Computed values

| crystal | symmetry | observed | functional | remark | result |
|---|---|---|---|---|---|
| La3BiO7 | Cmcm, no. 63 | - | r²SCAN | - | r2SCAN-BTE κl ∥ a at 300 K 2.43 W/(m K); lattice thermal cond. κ_latt ∥ b (T = 300 K, r2SCAN, Boltzmann eq.) 3.05 W/(m K); lattice thermal conductivity along the c axis at 300 K (BTE, r2SCAN) 4.10 W/(m K); κ-weighted median phonon MFP (r2SCAN, BTE, 300 K) 37.7 nm; Tr(κL)/3 of the isotopically pure material at 300 K (BTE, r2SCAN functional) 3.20 W/(m K); 4-phonon to total scattering rate ratio for heat-carrying modes (phonon BTE, r2SCAN, 300 K) 17.0 % |
| Cu2ZnSnSe2S2 | Fmm2, no. 42 | - | r²SCAN | - | r2SCAN-BTE κl ∥ a at 300 K 7.32 W/(m K); lattice thermal cond. κ_latt ∥ b (T = 300 K, r2SCAN, Boltzmann eq.) 8.19 W/(m K); lattice thermal conductivity along the c axis at 300 K (BTE, r2SCAN) 6.22 W/(m K); κ-weighted median phonon MFP (r2SCAN, BTE, 300 K) 195.8 nm; Tr(κL)/3 of the isotopically pure material at 300 K (BTE, r2SCAN functional) 7.34 W/(m K); 4-phonon to total scattering rate ratio for heat-carrying modes (phonon BTE, r2SCAN, 300 K) 16.6 % |
| ordered Sn0.5Ge0.5Te | R3m, no. 160 | - | r2SCAN+rVV10 | - | r2SCAN-BTE κl ∥ a at 300 K 4.61 W/(m K); lattice thermal cond. κ_latt ∥ b (T = 300 K, r2SCAN, Boltzmann eq.) 4.61 W/(m K); lattice thermal conductivity along the c axis at 300 K (BTE, r2SCAN) 0.62 W/(m K); κ-weighted median phonon MFP (r2SCAN, BTE, 300 K) 34.1 nm; Tr(κL)/3 of the isotopically pure material at 300 K (BTE, r2SCAN functional) 3.34 W/(m K); 4-phonon to total scattering rate ratio for heat-carrying modes (phonon BTE, r2SCAN, 300 K) 9.0 % |
| AgZn2GaSe4 | I-42m, no. 121 | - | r²SCAN | - | r2SCAN-BTE κl ∥ a at 300 K 3.20 W/(m K); lattice thermal cond. κ_latt ∥ b (T = 300 K, r2SCAN, Boltzmann eq.) 3.20 W/(m K); lattice thermal conductivity along the c axis at 300 K (BTE, r2SCAN) 3.01 W/(m K); κ-weighted median phonon MFP (r2SCAN, BTE, 300 K) 68.1 nm; Tr(κL)/3 of the isotopically pure material at 300 K (BTE, r2SCAN functional) 3.18 W/(m K); 4-phonon to total scattering rate ratio for heat-carrying modes (phonon BTE, r2SCAN, 300 K) 20.8 % |
| LiAuGa2Te4 | I-4, no. 82 | - | r2SCAN+rVV10 | - | r2SCAN-BTE κl ∥ a at 300 K 0.72 W/(m K); lattice thermal cond. κ_latt ∥ b (T = 300 K, r2SCAN, Boltzmann eq.) 0.72 W/(m K); lattice thermal conductivity along the c axis at 300 K (BTE, r2SCAN) 0.57 W/(m K); κ-weighted median phonon MFP (r2SCAN, BTE, 300 K) 6.6 nm; Tr(κL)/3 of the isotopically pure material at 300 K (BTE, r2SCAN functional) 0.67 W/(m K); 4-phonon to total scattering rate ratio for heat-carrying modes (phonon BTE, r2SCAN, 300 K) 30.1 % |
| MgCdTeSe | R3m, no. 160 | - | r2SCAN+rVV10 | - | r2SCAN-BTE κl ∥ a at 300 K 7.02 W/(m K); lattice thermal cond. κ_latt ∥ b (T = 300 K, r2SCAN, Boltzmann eq.) 7.02 W/(m K); lattice thermal conductivity along the c axis at 300 K (BTE, r2SCAN) 5.61 W/(m K); κ-weighted median phonon MFP (r2SCAN, BTE, 300 K) 48.5 nm; Tr(κL)/3 of the isotopically pure material at 300 K (BTE, r2SCAN functional) 6.74 W/(m K); four-phonon contribution to the total scattering rate of heat-carrying phonons at 300 K (dispersion-corrected r2SCAN) 24 % |
| Cu2SiTe2Se | Cmc21, no. 36 | - | r²SCAN | - | r2SCAN-BTE κl ∥ a at 300 K 4.93 W/(m K); lattice thermal cond. κ_latt ∥ b (T = 300 K, r2SCAN, Boltzmann eq.) 4.82 W/(m K); lattice thermal conductivity along the c axis at 300 K (BTE, r2SCAN) 5.17 W/(m K); κ-weighted median phonon MFP (r2SCAN, BTE, 300 K) 119.1 nm; Tr(κL)/3 of the isotopically pure material at 300 K (BTE, r2SCAN functional) 5.06 W/(m K); 4-phonon to total scattering rate ratio for heat-carrying modes (phonon BTE, r2SCAN, 300 K) 12.8 % |
| SnONH | Pnma, no. 62 | - | r2SCAN+rVV10 | - | r2SCAN-BTE κl ∥ a at 300 K 18.30 W/(m K); lattice thermal cond. κ_latt ∥ b (T = 300 K, r2SCAN, Boltzmann eq.) 41.13 W/(m K); lattice thermal conductivity along the c axis at 300 K (BTE, r2SCAN) 17.74 W/(m K); κ-weighted median phonon MFP (r2SCAN, BTE, 300 K) 119.1 nm; Tr(κL)/3 of the isotopically pure material at 300 K (BTE, r2SCAN functional) 26.98 W/(m K); 4-phonon to total scattering rate ratio for heat-carrying modes (phonon BTE, r2SCAN, 300 K) 2.1 % |
| CdSb2 | P21/c, no. 14 | - | r2SCAN+rVV10 | - | r2SCAN-BTE κl ∥ a at 300 K 2.50 W/(m K); lattice thermal cond. κ_latt ∥ b (T = 300 K, r2SCAN, Boltzmann eq.) 2.22 W/(m K); lattice thermal conductivity along the c axis at 300 K (BTE, r2SCAN) 3.21 W/(m K); κ-weighted median phonon MFP (r2SCAN, BTE, 300 K) 126.0 nm; Tr(κL)/3 of the isotopically pure material at 300 K (BTE, r2SCAN functional) 2.64 W/(m K); 4-phonon to total scattering rate ratio for heat-carrying modes (phonon BTE, r2SCAN, 300 K) 17.3 % |
| orthorhombic CaHfO3 | - | - | r²SCAN | - | r2SCAN-BTE κl ∥ a at 300 K 4.48 W/(m K); lattice thermal cond. κ_latt ∥ b (T = 300 K, r2SCAN, Boltzmann eq.) 5.07 W/(m K); lattice thermal conductivity along the c axis at 300 K (BTE, r2SCAN) 5.26 W/(m K); κ-weighted median phonon MFP (r2SCAN, BTE, 300 K) 30.6 nm; Tr(κL)/3 of the isotopically pure material at 300 K (BTE, r2SCAN functional) 4.97 W/(m K); 4-phonon to total scattering rate ratio for heat-carrying modes (phonon BTE, r2SCAN, 300 K) 9.6 % |
| HgCd2ZnSe4 | I-42m, no. 121 | - | r2SCAN+rVV10 | - | r2SCAN-BTE κl ∥ a at 300 K 1.45 W/(m K); lattice thermal cond. κ_latt ∥ b (T = 300 K, r2SCAN, Boltzmann eq.) 1.45 W/(m K); lattice thermal conductivity along the c axis at 300 K (BTE, r2SCAN) 1.35 W/(m K); κ-weighted median phonon MFP (r2SCAN, BTE, 300 K) 19.3 nm; Tr(κL)/3 of the isotopically pure material at 300 K (BTE, r2SCAN functional) 1.42 W/(m K); four-phonon contribution to the total scattering rate of heat-carrying phonons at 300 K (dispersion-corrected r2SCAN) 34 % |
| ordered Ga0.25Al0.75As | R3m, no. 160 | - | r²SCAN | - | r2SCAN-BTE κl ∥ a at 300 K 53.23 W/(m K); lattice thermal cond. κ_latt ∥ b (T = 300 K, r2SCAN, Boltzmann eq.) 53.23 W/(m K); lattice thermal conductivity along the c axis at 300 K (BTE, r2SCAN) 34.23 W/(m K); κ-weighted median phonon MFP (r2SCAN, BTE, 300 K) 198.9 nm; Tr(κL)/3 of the isotopically pure material at 300 K (BTE, r2SCAN functional) 47.39 W/(m K); 4-phonon to total scattering rate ratio for heat-carrying modes (phonon BTE, r2SCAN, 300 K) 12.5 % |
| Cu2GeO3 | Cm | - | r²SCAN | - | r2SCAN-BTE κl ∥ a at 300 K 6.14 W/(m K); lattice thermal cond. κ_latt ∥ b (T = 300 K, r2SCAN, Boltzmann eq.) 5.91 W/(m K); lattice thermal conductivity along the c axis at 300 K (BTE, r2SCAN) 10.39 W/(m K); κ-weighted median phonon MFP (r2SCAN, BTE, 300 K) 63.3 nm; Tr(κL)/3 of the isotopically pure material at 300 K (BTE, r2SCAN functional) 7.62 W/(m K); 4-phonon to total scattering rate ratio for heat-carrying modes (phonon BTE, r2SCAN, 300 K) 13.4 % |
| LuGaO3 | R-3, no. 148 | - | r²SCAN | - | r2SCAN-BTE κl ∥ a at 300 K 6.74 W/(m K); lattice thermal cond. κ_latt ∥ b (T = 300 K, r2SCAN, Boltzmann eq.) 6.74 W/(m K); lattice thermal conductivity along the c axis at 300 K (BTE, r2SCAN) 7.31 W/(m K); κ-weighted median phonon MFP (r2SCAN, BTE, 300 K) 77.5 nm; Tr(κL)/3 of the isotopically pure material at 300 K (BTE, r2SCAN functional) 6.94 W/(m K); 4-phonon to total scattering rate ratio for heat-carrying modes (phonon BTE, r2SCAN, 300 K) 4.6 % |
| VW6O12 | R-3 | - | r²SCAN | without scattering by spins | r2SCAN-BTE κl ∥ a at 300 K 9.84 W/(m K); lattice thermal cond. κ_latt ∥ b (T = 300 K, r2SCAN, Boltzmann eq.) 9.84 W/(m K); lattice thermal conductivity along the c axis at 300 K (BTE, r2SCAN) 17.22 W/(m K); Tr(κL)/3 of the isotopically pure material at 300 K (BTE, r2SCAN functional) 12.34 W/(m K); phonon thermal conductivity κph in the direction where it is highest, from the Boltzmann equation with r2SCAN at 300 K 17.22 W/(m K) |
| Be2SnGeP4 | I-4, no. 82 | - | r²SCAN | - | r2SCAN-BTE κl ∥ a at 300 K 41.44 W/(m K); lattice thermal cond. κ_latt ∥ b (T = 300 K, r2SCAN, Boltzmann eq.) 41.44 W/(m K); lattice thermal conductivity along the c axis at 300 K (BTE, r2SCAN) 35.66 W/(m K); κ-weighted median phonon MFP (r2SCAN, BTE, 300 K) 417.2 nm; Tr(κL)/3 of the isotopically pure material at 300 K (BTE, r2SCAN functional) 47.01 W/(m K); 4-phonon to total scattering rate ratio for heat-carrying modes (phonon BTE, r2SCAN, 300 K) 5.3 % |
| AgCuGa2Se4 | I-4, no. 82 | - | r²SCAN | - | r2SCAN-BTE κl ∥ a at 300 K 2.23 W/(m K); lattice thermal cond. κ_latt ∥ b (T = 300 K, r2SCAN, Boltzmann eq.) 2.23 W/(m K); lattice thermal conductivity along the c axis at 300 K (BTE, r2SCAN) 2.10 W/(m K); κ-weighted median phonon MFP (r2SCAN, BTE, 300 K) 85.1 nm; Tr(κL)/3 of the isotopically pure material at 300 K (BTE, r2SCAN functional) 2.20 W/(m K); 4-phonon to total scattering rate ratio for heat-carrying modes (phonon BTE, r2SCAN, 300 K) 19.5 % |
| NbFeSb | F-43m, no. 216 | thermal conductivity = 17 W/(m K) (polycrystal, 295 K), thermal conductivity = 14 W/(m K) (polycrystal, 295 K, laser flash) | r²SCAN | - | r2SCAN-BTE κl ∥ a at 300 K 30.50 W/(m K); lattice thermal cond. κ_latt ∥ b (T = 300 K, r2SCAN, Boltzmann eq.) 30.50 W/(m K); lattice thermal conductivity along the c axis at 300 K (BTE, r2SCAN) 30.50 W/(m K); κ-weighted median phonon MFP (r2SCAN, BTE, 300 K) 53.7 nm; Tr(κL)/3 of the isotopically pure material at 300 K (BTE, r2SCAN functional) 30.83 W/(m K); 4-phonon to total scattering rate ratio for heat-carrying modes (phonon BTE, r2SCAN, 300 K) 3.0 % |
| GaAlTeO6 | P-31c | - | r²SCAN | - | r2SCAN-BTE κl ∥ a at 300 K 13.48 W/(m K); lattice thermal cond. κ_latt ∥ b (T = 300 K, r2SCAN, Boltzmann eq.) 13.48 W/(m K); lattice thermal conductivity along the c axis at 300 K (BTE, r2SCAN) 12.63 W/(m K); κ-weighted median phonon MFP (r2SCAN, BTE, 300 K) 48.4 nm; Tr(κL)/3 of the isotopically pure material at 300 K (BTE, r2SCAN functional) 13.39 W/(m K); 4-phonon to total scattering rate ratio for heat-carrying modes (phonon BTE, r2SCAN, 300 K) 3.2 % |
| 2H-WSe2 | - | thermal conductivity = 40 W/(m K) (in the basal plane, 295 K, time-domain thermoreflectance), thermal conductivity = 2.45 W/(m K) (along c, 295 K, time-domain thermoreflectance) | r2SCAN+rVV10 | - | r2SCAN-BTE κl ∥ a at 300 K 57.50 W/(m K); lattice thermal cond. κ_latt ∥ b (T = 300 K, r2SCAN, Boltzmann eq.) 57.50 W/(m K); lattice thermal conductivity along the c axis at 300 K (BTE, r2SCAN) 2.72 W/(m K); κ-weighted median phonon MFP (r2SCAN, BTE, 300 K) 151.0 nm; Tr(κL)/3 of the isotopically pure material at 300 K (BTE, r2SCAN functional) 42.24 W/(m K); 4-phonon to total scattering rate ratio for heat-carrying modes (phonon BTE, r2SCAN, 300 K) 2.2 % |
| beta-InSe | - | InSe (R3m): thermal conductivity = 8.5 W/(m K) (in the basal plane, 295 K, beam-offset time-domain thermoreflectance); InSe (γ, R3m): thermal conductivity = 0.76 W/(m K) (along c) | r2SCAN+rVV10 | - | r2SCAN-BTE κl ∥ a at 300 K 12.05 W/(m K); lattice thermal cond. κ_latt ∥ b (T = 300 K, r2SCAN, Boltzmann eq.) 12.05 W/(m K); lattice thermal conductivity along the c axis at 300 K (BTE, r2SCAN) 1.66 W/(m K); κ-weighted median phonon MFP (r2SCAN, BTE, 300 K) 101.3 nm; Tr(κL)/3 of the isotopically pure material at 300 K (BTE, r2SCAN functional) 8.75 W/(m K); 4-phonon to total scattering rate ratio for heat-carrying modes (phonon BTE, r2SCAN, 300 K) 16.5 % |
| Mg2SnGeN4 | Pmn21, no. 31 | - | r²SCAN | - | r2SCAN-BTE κl ∥ a at 300 K 58.99 W/(m K); lattice thermal cond. κ_latt ∥ b (T = 300 K, r2SCAN, Boltzmann eq.) 42.26 W/(m K); lattice thermal conductivity along the c axis at 300 K (BTE, r2SCAN) 54.98 W/(m K); κ-weighted median phonon MFP (r2SCAN, BTE, 300 K) 390.2 nm; Tr(κL)/3 of the isotopically pure material at 300 K (BTE, r2SCAN functional) 57.51 W/(m K); 4-phonon to total scattering rate ratio for heat-carrying modes (phonon BTE, r2SCAN, 300 K) 2.1 % |
| marcasite-type FeSe2 | Pnnm, no. 58 | thermal conductivity = 7.96 W/(m K) (polycrystal, 99.7% dense, 300 K, less the electrons' part, laser flash) | r²SCAN | - | r2SCAN-BTE κl ∥ a at 300 K 27.83 W/(m K); lattice thermal cond. κ_latt ∥ b (T = 300 K, r2SCAN, Boltzmann eq.) 25.30 W/(m K); lattice thermal conductivity along the c axis at 300 K (BTE, r2SCAN) 29.49 W/(m K); κ-weighted median phonon MFP (r2SCAN, BTE, 300 K) 48.5 nm; Tr(κL)/3 of the isotopically pure material at 300 K (BTE, r2SCAN functional) 33.41 W/(m K); 4-phonon to total scattering rate ratio for heat-carrying modes (phonon BTE, r2SCAN, 300 K) 4.6 % |
| MgBe2Te3 | Cc, no. 9 | - | r2SCAN+rVV10 | - | r2SCAN-BTE κl ∥ a at 300 K 16.02 W/(m K); lattice thermal cond. κ_latt ∥ b (T = 300 K, r2SCAN, Boltzmann eq.) 14.66 W/(m K); lattice thermal conductivity along the c axis at 300 K (BTE, r2SCAN) 15.77 W/(m K); κ-weighted median phonon MFP (r2SCAN, BTE, 300 K) 127.9 nm; Tr(κL)/3 of the isotopically pure material at 300 K (BTE, r2SCAN functional) 17.57 W/(m K); 4-phonon to total scattering rate ratio for heat-carrying modes (phonon BTE, r2SCAN, 300 K) 10.0 % |
| PaCoGe | Pnma | - | r²SCAN | - | r2SCAN-BTE κl ∥ a at 300 K 2.37 W/(m K); lattice thermal cond. κ_latt ∥ b (T = 300 K, r2SCAN, Boltzmann eq.) 4.62 W/(m K); lattice thermal conductivity along the c axis at 300 K (BTE, r2SCAN) 3.62 W/(m K); κ-weighted median phonon MFP (r2SCAN, BTE, 300 K) 49.9 nm; Tr(κL)/3 of the isotopically pure material at 300 K (BTE, r2SCAN functional) 3.55 W/(m K); 4-phonon to total scattering rate ratio for heat-carrying modes (phonon BTE, r2SCAN, 300 K) 5.0 % |
| Ba2SrAu2Al2O5 | P1, no. 1 | - | r²SCAN | - | r2SCAN-BTE κl ∥ a at 300 K 0.88 W/(m K); lattice thermal cond. κ_latt ∥ b (T = 300 K, r2SCAN, Boltzmann eq.) 0.92 W/(m K); lattice thermal conductivity along the c axis at 300 K (BTE, r2SCAN) 0.92 W/(m K); κ-weighted median phonon MFP (r2SCAN, BTE, 300 K) 4.9 nm; Tr(κL)/3 of the isotopically pure material at 300 K (BTE, r2SCAN functional) 0.91 W/(m K); 4-phonon to total scattering rate ratio for heat-carrying modes (phonon BTE, r2SCAN, 300 K) 7.0 % |
| Ca3N2 | R-3c, no. 167 | - | r²SCAN | - | r2SCAN-BTE κl ∥ a at 300 K 6.96 W/(m K); lattice thermal cond. κ_latt ∥ b (T = 300 K, r2SCAN, Boltzmann eq.) 6.96 W/(m K); lattice thermal conductivity along the c axis at 300 K (BTE, r2SCAN) 8.21 W/(m K); κ-weighted median phonon MFP (r2SCAN, BTE, 300 K) 35.1 nm; Tr(κL)/3 of the isotopically pure material at 300 K (BTE, r2SCAN functional) 7.46 W/(m K); 4-phonon to total scattering rate ratio for heat-carrying modes (phonon BTE, r2SCAN, 300 K) 3.5 % |
| FeAlN2 | P-4m2, no. 115 | - | r²SCAN | without scattering by spins | r2SCAN-BTE κl ∥ a at 300 K 86.36 W/(m K); lattice thermal cond. κ_latt ∥ b (T = 300 K, r2SCAN, Boltzmann eq.) 86.36 W/(m K); lattice thermal conductivity along the c axis at 300 K (BTE, r2SCAN) 51.33 W/(m K); Tr(κL)/3 of the isotopically pure material at 300 K (BTE, r2SCAN functional) 76.01 W/(m K); phonon thermal conductivity κph in the direction where it is highest, from the Boltzmann equation with r2SCAN at 300 K 86.36 W/(m K) |
| Sr3SnI2 | Fddd, no. 70 | - | r2SCAN+rVV10 | - | r2SCAN-BTE κl ∥ a at 300 K 0.58 W/(m K); lattice thermal cond. κ_latt ∥ b (T = 300 K, r2SCAN, Boltzmann eq.) 0.55 W/(m K); lattice thermal conductivity along the c axis at 300 K (BTE, r2SCAN) 0.57 W/(m K); κ-weighted median phonon MFP (r2SCAN, BTE, 300 K) 17.2 nm; Tr(κL)/3 of the isotopically pure material at 300 K (BTE, r2SCAN functional) 0.57 W/(m K); 4-phonon to total scattering rate ratio for heat-carrying modes (phonon BTE, r2SCAN, 300 K) 14.9 % |
| RbLi6SbO6 | R-3m, no. 166 | - | r²SCAN | - | r2SCAN-BTE κl ∥ a at 300 K 9.08 W/(m K); lattice thermal cond. κ_latt ∥ b (T = 300 K, r2SCAN, Boltzmann eq.) 9.08 W/(m K); lattice thermal conductivity along the c axis at 300 K (BTE, r2SCAN) 9.70 W/(m K); κ-weighted median phonon MFP (r2SCAN, BTE, 300 K) 52.0 nm; Tr(κL)/3 of the isotopically pure material at 300 K (BTE, r2SCAN functional) 9.50 W/(m K); 4-phonon to total scattering rate ratio for heat-carrying modes (phonon BTE, r2SCAN, 300 K) 5.0 % |
| stannite Cu2CdSiTe4 | I-42m | - | r2SCAN+rVV10 | - | r2SCAN-BTE κl ∥ a at 300 K 5.40 W/(m K); lattice thermal cond. κ_latt ∥ b (T = 300 K, r2SCAN, Boltzmann eq.) 5.40 W/(m K); lattice thermal conductivity along the c axis at 300 K (BTE, r2SCAN) 4.26 W/(m K); κ-weighted median phonon MFP (r2SCAN, BTE, 300 K) 119.4 nm; Tr(κL)/3 of the isotopically pure material at 300 K (BTE, r2SCAN functional) 5.09 W/(m K); 4-phonon to total scattering rate ratio for heat-carrying modes (phonon BTE, r2SCAN, 300 K) 17.9 % |
| InAl2Sb3 | Cc, no. 9 | - | r2SCAN+rVV10 | - | r2SCAN-BTE κl ∥ a at 300 K 16.32 W/(m K); lattice thermal cond. κ_latt ∥ b (T = 300 K, r2SCAN, Boltzmann eq.) 14.86 W/(m K); lattice thermal conductivity along the c axis at 300 K (BTE, r2SCAN) 15.21 W/(m K); κ-weighted median phonon MFP (r2SCAN, BTE, 300 K) 545.6 nm; Tr(κL)/3 of the isotopically pure material at 300 K (BTE, r2SCAN functional) 15.77 W/(m K); 4-phonon to total scattering rate ratio for heat-carrying modes (phonon BTE, r2SCAN, 300 K) 13.0 % |